Computed values

According to LDA, an orthorhombic TiSi(100) slab in Cmmm (7.2 Å film) has an average distance from each atom to its closest neighbor of 2.598 Å, a vertical distance between the film's topmost and bottommost nuclei of 5.420 Å and a smallest interatomic separation of 2.564 Å.
According to optB88-vdW, an orthorhombic InGa2P3(010) slab in Imm2 (11.8 Å film) has an E_vac − E_CBM of 4.39 eV.
At the PBE level, an orthorhombic CoNi2Si6(100) slab in Immm (5.7 Å film) shows an E_surf of 1.50 J/m².
At the PBE level, cubic Na4Cl3F in Pm-3m shows an atomic volume of 21.0 Å³ per atom.
At the PBEsol level, tantalum-site titanium (Ti_Ta) (site 2 of 2) in monoclinic YLuTa2O8 in P2 (1 in 4) shows an energy of substitution of 2.16 eV.
At the PBEsol level, a monoclinic ScAlO3(001) slab in C2/m (19.2 Å film) (remark: doubtful: it includes the strain energy of another functional's geometry) shows an E_surf of 1.03 J/m².
At the r2SCAN level, orthorhombic HfZrGa in Ima2 shows an atomic volume of 19.9 Å³ per atom.
At the PBE level, δ-NbN shows an atomic volume of 10.9 Å³ per atom. Experiment gives NbN (Fm-3m) a volume of 10.52 Å³/atom (diffraction).
At the LDA level, a neutral missing scandium atom (v_Sc) (site 3 of 3) in monoclinic YSc3InN5 in Cm (30-atom cell) shows an average outward displacement of the defect's nearest neighbors of 0.177 Å and a largest displacement of a host atom of 0.223 Å.
According to PBEsol, rhombohedral InAlO3 in R32 has a formation energy from the elements of -2.39 eV/atom.
According to GFN1-xTB (tight binding), a neutral missing germanium atom (v_Ge) (site 2 of 3) in rhombohedral Ge7Si in R3 (32-atom cell) has a density of states within about 0.4 eV of the Fermi energy of 0.271 states/eV per atom.
At the PBE level, a monoclinic PtPdGeSi(010) slab in P21/m (3.6 Å film) shows a work function φ of 4.70 eV.
According to PBE, monoclinic Hf3VO8 in Cm has a Hf–neighbour distance averaged over the 5 closest atoms of 2.062 Å.
According to HSE06@PBE, the (11-20) surface of GaAlO3 in R3c (7.3 Å film) has a computed smallest direct gap of 3.955 eV. As measured, GaAlO3 (alloy, R-3c) has a band gap of 6.45 eV (film, XPS energy-loss onset).
According to r2SCAN+rVV10, triclinic MnS2 in P-1 has a computed smallest direct gap of 0.334 eV.
According to HSE06, a monoclinic Ge2STe(010) slab in Cm (12.1 Å film) has an IP of 5.30 eV.
At the r2SCAN+D3(BJ) level, monoclinic WMoS4 in Cm shows a computed VBM–CBM gap of 1.07 eV. In experiments on WMoS4 (alloy, P63/mmc), the band gap is 1.4 eV (photoluminescence at ambient conditions).
According to PBEsol, a film with its surfaces parallel to the (100) planes of LaZnSbO (about 8 Å thick (on the ordered crystal's own axes), with Bi for the outermost Sb) has a computed VBM–CBM gap of 0.24 eV.
According to PBEsol, the (110) surface of zinc-blende CdSe in F-43m (12.9 Å film) has an IP of 5.68 eV. Experiment gives CdSe (phase not stated) an ionisation energy of 6.62 eV (single crystal, (110) face, 1x1 surface).
At the PBE level, neutral sulfur on the selenium site (S_Se) (next to 2 Hf and 1 Zr) in monoclinic HfZrS2Se2 in Pm (24-atom cell, from the pure elements) (remark: doubtful: it includes the strain energy of another functional's geometry) shows a defect formation enthalpy ΔHf of -0.40 eV.
According to SevenNet-l3i5 (machine-learned potential), a neutral missing oxygen atom (v_O) (site 3 of 4) in tetragonal TaNbP2O10 in P4mm (28-atom cell, from the pure elements) has a defect formation enthalpy ΔHf of 6.15 eV.
At the r2SCANh level, chlorine-site selenium (Se_Cl) in alpha-Hg3S2Cl2 (12.5% Se) (remark: doubtful) shows a computed maximum bandgap in the neighbourhood of the Fermi energy of 1.558 eV. Measurements on undoped Hg3S2Cl2 (I213) find a band gap of 2.56 eV (indirect).
According to r2SCAN+rVV10, monoclinic WMoS2Se2 in Cm has a computed maximum bandgap in the neighbourhood of the Fermi energy of 0.973 eV and a computed energy of the lowest unoccupied state relative to the highest occupied state of 0.973 eV. Measurements on WMoS2Se2 (alloy, P63/mmc) find an optical gap of 1.74 eV (nanostructure, UV-Vis absorbance).
According to PBE, a neutral In vacancy in InGa2AlO6 in R3 (40-atom cell) has a computed maximum bandgap in the neighbourhood of the Fermi energy of 2.274 eV and a computed energy of the lowest unoccupied state relative to the highest occupied state of 0.000 eV.